First-principles data

| formula | space group | case | theory | remark | result | measured |
|---|---|---|---|---|---|---|
| tetragonal LiCa2YO4 | I4_1/amd | ion: Cu, by: interstitial, directions: 1 | a search for hops corrected in HSE06 (with a learned potential, which alone relaxed some or all structures) | - | migration barrier for interstitial Cu along the easiest path, by HSE06 3.65 eV | - |
| rhombohedral LuBiO2 | R-3m | neutral vacancy on the Bi sublattice | r2SCAN | - | change of the net moment by a vacancy 0.00 μB | - |
| monoclinic ZnHf6N3(30-2) | P2_1/m | - | r2SCAN | - | work function 3.63 eV | - |
| orthorhombic Sc5Hf5C2N8 | Cmmm | - | r2SCAN | - | shear modulus 190 GPa; Young's modulus 452 GPa | - |
| GaRh3Se6 | I41/amd | - | r2SCAN | - | density 6.59 g/cm³; energy above competing phases 19 meV/atom; cohesive energy 3.98 eV/atom | - |
| tetragonal SrLa2Cu2O7 | I4mm | neutral vacancy on the O sublattice, O-rich | r2SCAN | - | formation energy 0.86 eV | - |
| monoclinic KMnS2 | C2/c | - | r2SCAN | - | shear modulus 8 GPa; Young's modulus 20 GPa | - |
| rhombohedral NaZn2Ta2F15 | R-3c | - | r2SCAN | - | bulk modulus 13 GPa | - |
| orthorhombic Ta2OsB2(001) | Pmmn | - | RPBE | - | adsorption energy of N by RPBE -0.37 eV; adsorption energy of SH by RPBE -2.15 eV; adsorption energy of N less that of SH by RPBE 1.77 eV | - |
| CaRhO3 | R-3 | - | r2SCAN | the magnetic order is undecided | largest atomic moment 0.50 μB; magnetisation 0.19 T; size of the spin polarisation at Fermi level 99 %; lead of parallel spins over the best other order 1 meV per magnetic atom | - |
| rhombohedral ordered CaHf0.5Ti0.5O3 | R3 | - | HSE06 | - | calculated band gap 5.00 eV | - |
| Zn2VReO8 | C2 | - | r2SCAN | - | density 3.40 g/cm³; energy above competing phases 103 meV/atom; cohesive energy 5.02 eV/atom | - |
| cubic Ta2ReZn | Fm-3m | - | PBEsol | - | net magnetic moment 0.00 μB/atom | - |
| CdZn4Se5 | I-4 | - | HSE06 | - | calculated least direct gap 2.18 eV; calculated band gap with spin-orbit coupling 2.04 eV | Cd0.2Zn0.8Se (alloy, zincblende, F-43m): band gap 2.37 eV (film, 300 K, spectroscopic ellipsometry) |
| Ba2MnO3 | C2/c | - | r2SCAN+U (on a learned potential's structures, which DFT didn't relax again where its forces were small, with any size correction from that potential's own relaxations) | - | migration barrier for interstitial Cu along the easiest path 1.12 eV | - |
| YMg2 | Cmcm | - | r2SCAN | - | density 2.98 g/cm³; energy above competing phases 24 meV/atom; cohesive energy 2.61 eV/atom; states at Fermi level 0.52 per eV per atom | - |
| orthorhombic Li3Nb2VO6 | Cmcm | - | r2SCAN | - | volume 9.1 Å³/atom | - |
| GaAl3O6 | P21/m | (100) surface | the study of adsorption in HSE06 (starting from r2SCAN's structures) | - | adsorption energy of F by HSE06 2.88 eV | - |
| orthorhombic B2AsP | Pna2_1 | - | HSE06 with spin-orbit coupling | - | calculated band gap 1.78 eV | - |
| monoclinic Bi2MgTe4 | C2/m | - | r2SCANh | - | calculated band gap 1.66 eV | - |
| KTaMoO6 | P2 | - | HSE06 | - | formation energy -2.38 eV/atom | - |
| rhombohedral MnCo4Al5 | R-3m | - | r2SCAN | - | bulk modulus 155 GPa | - |
| trigonal CdZn2Sn3N6 | P31m | - | HSE06 | - | calculated least direct gap 1.58 eV; calculated band gap with spin-orbit coupling 1.36 eV | - |
| tetragonal Pr2Ti2O5S2 | I4/mmm | - | r2SCAN | - | bulk modulus 133 GPa | - |
| orthorhombic tantala | Imma | - | r2SCAN+rVV10 | - | net magnetic moment 0.00 μB/atom | - |
| stannite Cu2HgSiTe4 | I-42m | - | r2SCAN | - | formation energy -0.15 eV/atom | - |
| monoclinic RbYHf2O6 | P2_1/m | - | r2SCAN+rVV10 | - | density 7.86 g/cm³; energy above competing phases -2 meV/atom; cohesive energy 7.14 eV/atom | - |
| ruthenarsenite (ruthenium arsenide) | - | - | HSE06 | the magnetic order is undecided | net magnetic moment 0.00 μB/atom | - |
| tetragonal ZnIn2GeN4 | I-4 | - | HSE06 | - | calculated band gap 1.47 eV | - |
| hexagonal TaNb2N3 | P6_3/mmc | - | r2SCAN | - | volume 10.8 Å³/atom | - |
| rhombohedral ZnMo2F12 | R-3 | - | r2SCAN+U+rVV10 | - | calculated least direct gap 1.60 eV; calculated band gap with spin-orbit coupling 1.59 eV | - |
| hexagonal Dy3Os4Zn5Al7(10-10) | P6_3/mmc | - | r2SCAN | - | surface energy 1.37 J/m2 | - |